Simulation summary

| crystal | space group | case | experiment | theory | remark | result |
|---|---|---|---|---|---|---|
| hafnium niobium germanide (Hf₂NbGe) | #123 | - | - | PET-OMAD-S (machine-learned potential) | - | K0 126 GPa |
| cesium silver titanium telluride (Cs₂Ag₂TiTe₄) | #21 | - | - | DFT-PBEsol | - | E_f -0.72 eV atom⁻¹ |
| ordered In₀.₆Ga₀.₂Al₀.₂As | #8 | keeping the In₃GaAlP₅ lattice | - | DFT (r2SCAN) | - | lowest optical phonon frequency at Γ (imaginary shown as negative) 40.39 cm^-1 |
| ordered LiMg₀.₅Cd₀.₅P | #115 | - | - | TASK | - | theoretical bandgap 2.43 eV |
| AuAg3 | I4/mmm | -3% biaxial strain in the (001) plane | - | vdW-DF3-opt2 | - | density of electronic states g(E) within roughly 0.2 eV on either side of the Fermi level 0.258 states/eV per atom; ⟨vF⟩ 13.09 10⁵ m/s; strain-induced change in total energy 11.40 meV per atom; average in-plane stress (tensile positive) -3.729 GPa |
| La2Ni2SiAs | P-6m2 | - | - | vdW-DF3-opt2 | - | theoretical bandgap 0.00 eV |
| Ru-Cu-Ag compound RuCu₂Ag | #156 | - | - | DFT-PBEsol | without LO-TO splitting | highest-frequency Γ mode without LO–TO splitting 248 cm^-1 |
| In3 Ni3 Rh3 Sc1 Y2 | #44 | (010)-plane biaxial strain: +0.5% | - | optB88-vdW | - | density of electronic states g(E) within roughly 0.4 eV on either side of the Fermi level 0.670 states/eV per atom |
| Sr-Mg-Ag-Bi compound SrMgAgBi | #216 | - | - | DFT (LDA) | - | K0 47 GPa |
| MgZn7O8 | P3m1 | +3% biaxial strain in the (0001) plane | - | DD-r2SCANH | - | theoretical smallest direct gap 3.770 eV |
| In4BP4Sb | R3m | at 3 GPa | - | SevenNet-l3i5 (machine-learned potential) | doubtful: it relaxed to a cell whose proportions differ from the given one's by over 8% | lowest optical phonon frequency at Γ (imaginary shown as negative) 22.02 cm^-1 |
| V3Zn4 | P6/mmm | - | - | HISS | - | mean atomic volume 14.2 Å3/atom |
| Rh-Cu compound RhCu₃ | #187 | - | - | DFT (r2SCAN) | - | a-axis lattice constant 2.596 Å; lattice parameter c 8.390 Å; ρ_calc 9.955 g cm⁻³; average distance from each atom to its closest neighbor 2.541 Å |
| Co1 Lu1 O1 P1 | #129 | +1.5% biaxial strain in (001), no Poisson relaxation | - | DFT-PBEsol | without LO-TO splitting | highest-frequency Γ mode without LO–TO splitting 545 cm^-1 |
| potassium lead bismuth antimonide (K₄Pb₂BiSb₃) | #8 | - | - | PET-MAD-S 1.6 (machine-learned potential) | - | G_Hill 6.25 GPa; E_VRH 16.11 GPa; maximum zone-centre phonon frequency ω_max of the modelled cell 143.8 cm^-1; mixing energy relative to K₂PbSb₂ and K₂PbBi₂ in the Ibam structure 0.857 meV per atom; ν_VRH 0.288; polycrystalline P-wave velocity 2.184 km/s |
| rubidium sodium phosphide (Rb₂NaP) | #194 | - | - | rSCAN | - | me* 0.16 mₑ |
| zirconium oxide (ZrO₂) | #29 | - | ZrO2 (monoclinic, P21/c): highest zone-centre phonon = 753 cm⁻¹ (powder, Raman spectroscopy) | DFT-PBEsol | without LO-TO splitting | highest-frequency Γ mode without LO–TO splitting 711 cm^-1 |
| sodium lead tin chloride (Na₂PbSnCl₆) | #146 | uniaxial strain ∥ [0001]: -2% | - | DFT (r2SCAN) | - | lowest optical phonon frequency at Γ (imaginary shown as negative) 53.43 cm^-1; mean clamped-ion dielectric constant 3.380; orientationally averaged refractive index in the long-wavelength limit 1.838; birefringence Δn (ne − no) -0.016 |
| CaCuN | P42/mmc | - | - | PET-MAD-S 1.6 (machine-learned potential) | - | elastic stiffness coefficient c44 41.32 GPa; ν_VRH 0.275; polycrystalline P-wave velocity 6.248 km/s; S-wave velocity of the polycrystalline material 3.482 km/s; Debye characteristic temperature from elastic data 465.9 K |
| lanthanum silver oxide (LaAgO) | #129 | - | - | mBEEF | - | mean atomic volume 21.5 Å3/atom |
| ordered Cd₀.₈₇₅Hg₀.₁₂₅Se | #156 | - | - | DFT (r2SCAN) | - | lowest optical phonon frequency at Γ (imaginary shown as negative) 15.33 cm^-1; κl,avg (300 K) 2.330 W/(m·K); κL (⊥ c, 300 K) 2.619 W/(m·K); lattice thermal conductivity in the c direction at 300 K 1.752 W/(m·K); mean κ_lat of the monoisotopic crystal at T = 300 K 2.360 W/(m·K) |
| As1 Ca1 Mg1 P1 Sr1 | #36 | - | - | DD-RSH-CAM | - | theoretical smallest direct gap 2.087 eV |
| C40 CrSi₂ | - | under an applied pressure of 5 GPa | CrSi2 (P6222) at ambient pressure: thermal conductivity = 6.28 W/(m K), thermal conductivity = 10.5 W/(m K) (single crystal, in the basal plane, 300 K, less the electrons' part), thermal conductivity = 14.5 W/(m K) (single crystal, along c, 300 K, less the electrons' part) | PET-OMat-S (machine-learned potential) | - | κl,avg (300 K) 23.34 W/(m·K); κL (⊥ c, 300 K) 21.76 W/(m·K); lattice thermal conductivity in the c direction at 300 K 26.49 W/(m·K); mean κ_lat of the monoisotopic crystal at T = 300 K 24.39 W/(m·K) |
| potassium cadmium bromide (K₂CdBr₄) | #12 | - | - | vdW-DF2 | - | mean atomic volume 33.8 Å3/atom |
| Be1 Cd1 Ge1 O1 S3 | #1 | (010)-plane biaxial strain: -1% | - | DFT-PBEsol | without LO-TO splitting | highest-frequency Γ mode without LO–TO splitting 803 cm^-1 |
| Mo-Al compound MoAl | #65 | - | - | DFT-PBEsol | - | mean atomic volume 14.9 Å3/atom |
| yttrium scandium indium nitride (YSc₂InN₄) | #119 | - | - | optB88-vdW | - | theoretical smallest direct gap 0.779 eV |
| strontium zinc oxide (SrZnO₂) | #166 | +2% biaxial strain in (101̄0), no Poisson relaxation | - | r2SCAN+D4 | without LO-TO splitting | highest-frequency Γ mode without LO–TO splitting 741 cm^-1 |
| scandium selenide (Sc₂Se₃) | #71 | - | - | DFT (LDA) | - | mean atomic volume 22.7 Å3/atom |
| Ca2 I1 Sb1 | #166 | - | - | revTPSS | - | theoretical bandgap 1.17 eV |
| Fe-Co-Mn-Ni compound Fe₂CoMn₂Ni | #99 | keeping the Fe₂CoPt₂Ni lattice | - | MS1 | - | density of electronic states g(E) within roughly 0.2 eV on either side of the Fermi level 0.629 states/eV per atom; spin polarisation near the Fermi level -46.93 %; maximum atom-resolved spin moment 3.652 μB |
| rock-salt ScN | #225 | uniaxial strain ∥ [111]: +1.5% | - | SOGGA | - | density of electronic states g(E) within roughly 0.2 eV on either side of the Fermi level 0.034 states/eV per atom; strain-induced change in total energy 3.024 meV per atom; uniaxial stress (+ tensile, − compressive) 6.052 GPa |